{"formula": "Na2HgSnS4", "sg": "Pmn21", "xc": "PBE", "atomic volume [Å³/atom]": 28}
{"formula": "CsBeAsO4", "sg": "#216", "xc": "r2SCAN", "atomic volume [Å³/atom]": 16, "observed": "CsBeAsO4 (Pna21): volume 15.20 Å³/atom (293 K, diffraction)"}
{"formula": "Cu2ZnSnSe2S2", "sg": "#42", "xc": "HSE06", "calculated bandgap energy [eV]": 0.8}
{"formula": "EuMg2Sb2", "sg": "#164", "xc": "r2SCAN", "theoretical density [g/cm3]": 5.00, "cohesive energy [eV/atom]": 3.06}
{"formula": "Co2Fe3AlO8", "sg": "R3m", "xc": "PBE+U", "magnetic moment per atom [μB per atom]": 1.1}
{"formula": "Sr5Cr3Os3O17", "sg": "#8", "xc": "r2SCAN", "formation energy [eV/atom]": -2.2}
{"formula": "RaBa3Ta2O9", "sg": "#143", "xc": "r2SCAN", "formation energy [eV/atom]": -3.2}
{"formula": "SrNiSn3", "sg": "I4mm", "xc": "PBE", "formation energy [eV/atom]": -0.4}
{"formula": "monoclinic ZrO2", "sg": "P21/c", "xc": "r2SCAN", "calculated minimum direct band gap [eV]": 4.20, "observed": "smallest direct gap 5.3 eV (monoclinic, electron energy loss spectroscopy)"}
{"formula": "CuPt-ordered Ga2AsP", "sg": "R3m", "case": "gap: HSE06, wavelength: 589, thickness: 500", "xc": "r2SCAN+rVV10 with independent particles and HSE06's gap, where absorption reaches 1 per μm", "photon energy at α = 1 × 10⁴ cm⁻¹ [eV]": 2.17}
{"formula": "Na4ClF5", "sg": "#166", "xc": "r2SCAN+rVV10", "formation energy [eV/atom]": -2.5}
{"formula": "V2MoB2", "sg": "#127", "xc": "r2SCAN", "formation energy [eV/atom]": -0.7}
{"formula": "Ba2AsCl", "sg": "I41/amd", "xc": "r2SCAN+rVV10", "atomic volume [Å³/atom]": 36}
{"formula": "FeMo2O7", "sg": "#14", "xc": "r2SCAN+U", "atomic volume [Å³/atom]": 19}
{"formula": "Ag2SnTe3", "sg": "#9", "xc": "HSE06", "calculated minimum direct band gap [eV]": 0.41}
{"formula": "Ti2N2S", "sg": "#164", "xc": "r2SCAN", "atomic volume [Å³/atom]": 12}
{"formula": "ZrS2", "sg": "#137", "xc": "optB86b-vdW", "atomic volume [Å³/atom]": 28}
{"formula": "AgCu3S5", "sg": "R3m", "xc": "the RPA on formation and cohesion (on PBEsol's orbitals)", "RPA-calculated E_form [eV/atom]": -0.12, "RPA cohesive energy [eV/atom]": 2.99}
{"formula": "KNaTa2O6", "sg": "#146", "xc": "r2SCAN", "magnetic moment per atom [μB per atom]": 0.0}
{"formula": "Li2NiCoO4", "sg": "#2", "xc": "r2SCAN", "theoretical density [g/cm3]": 5.04, "energy relative to competing phases [meV/atom]": 76, "cohesive energy [eV/atom]": 4.57, "total density of states (TDOS) at EF [per eV per atom]": 0.03}
{"formula": "BaNi2F6", "sg": "#225", "case": "transition: Néel", "xc": "r2SCAN linear response, Monte Carlo", "AFM transition temperature T_N from linear-response Jij [K]": 301}
{"formula": "RbAg2EuTe4", "sg": "#99", "xc": "r2SCAN+rVV10", "theoretical density [g/cm3]": 6.71, "energy relative to competing phases [meV/atom]": -14, "cohesive energy [eV/atom]": 3.28, "total density of states (TDOS) at EF [per eV per atom]": 0.56}
{"formula": "KNdTe4", "sg": "P4/nbm", "xc": "HSE06", "remark": "4f levels left out", "calculated bandgap energy [eV]": 0.8}
{"formula": "MnZrF6", "sg": "#74", "xc": "r2SCAN+U", "largest local moment [Bohr magnetons]": 4.14, "volume magnetization μ0M [T]": 0.00, "energy of the lowest non-ferromagnetic order relative to the ferromagnetic state [meV per magnetic atom]": -10}